Calculated properties

[QSGW] MgO (magnesium oxide) in Fm-3m, No. 225: computed band gap = 8.72 eV; vs measured: band gap = 7.8 eV